DFT results

Calculations on Ba6SrMg2Ca3 [#44] with r2SCAN yield an average volume per atom of 48 Å³/atom.
Calculations on KAlPH [#186] with WC yield an average volume per atom of 20 Å³/atom.
Calculations on W2SO5 [P4mm] with PBEsol yield an average volume per atom of 18 Å³/atom.
Calculations on Nb4MoC2N3 [#187] with r2SCAN+SOC yield an average volume per atom of 11 Å³/atom.
Calculations on CuZn2AlS4 [#82] with AM05 yield an average volume per atom of 19 Å³/atom.
Calculations on Mg2AgZn2Hg [C2/m] with HSE06 yield an average volume per atom of 19 Å³/atom.
Calculations on SrSeO4 [#88] with vdW-DF-cx yield an average volume per atom of 14 Å³/atom. As measured, SrSeO4 (P21/c) has a volume of 14.52 Å³/atom (diffraction).
Calculations on Hf4IrAu [#123] (uniaxial [001] strain of +2%) with PET-OMat-S (machine-learned potential) yield an average volume per atom of 20 Å³/atom.
With r2SCAN, we obtain for SrVNiAs2 [#119] an average volume per atom of 20 Å³/atom.
With LDA, we obtain for SrIn2P2 [#166] an average volume per atom of 25 Å³/atom. Measurements on SrIn2P2 (P63/mmc) find a volume of 25.86 Å³/atom (90 K, diffraction).
With HISS, we obtain for CoAuAgIn2 [#156] (remark: doubtful: the cell isn't fully relaxed) an average volume per atom of 20 Å³/atom.
Calculations on Si3GeCl8 [Pm] with HSE06+D3 yield an average volume per atom of 30 Å³/atom.
Calculations on Na2YScS4 [#164] with r2SCAN yield an average volume per atom of 22 Å³/atom.
With HISS, we obtain for Cd4SSe2Te [#160] an average volume per atom of 29 Å³/atom.
With HSE06, we obtain for RuSi [P21/c] an average volume per atom of 13 Å³/atom.
Calculations on Ag2TeI6 [#148] with r2SCAN+D3(BJ) yield an average volume per atom of 36 Å³/atom.
Calculations on In2SnSe5 [P1] with HSE06 yield an average volume per atom of 34 Å³/atom.
Calculations on IrSbTe [#198] with PBEsol yield an average volume per atom of 22 Å³/atom.
With LDA, we obtain for V4Co4SiGe3 [#215] (at a pressure of 16 GPa) an average volume per atom of 12 Å³/atom.
Calculations on Zn2Cd2STe3 [#5] with PBEsol yield an average volume per atom of 28 Å³/atom.
With r2SCAN+D3(BJ)-ATM, we obtain for KZn2BSe3Cl2 [#155] an average volume per atom of 26 Å³/atom.
With HSE06, we obtain for TiNb4AlC2 [#187] an average volume per atom of 15 Å³/atom.
Calculations on A15 Mo3Ge with LDA yield an average volume per atom of 14 Å³/atom.
Calculations on Pb4GeSn3 [#35] with HSE06 yield an average volume per atom of 37 Å³/atom.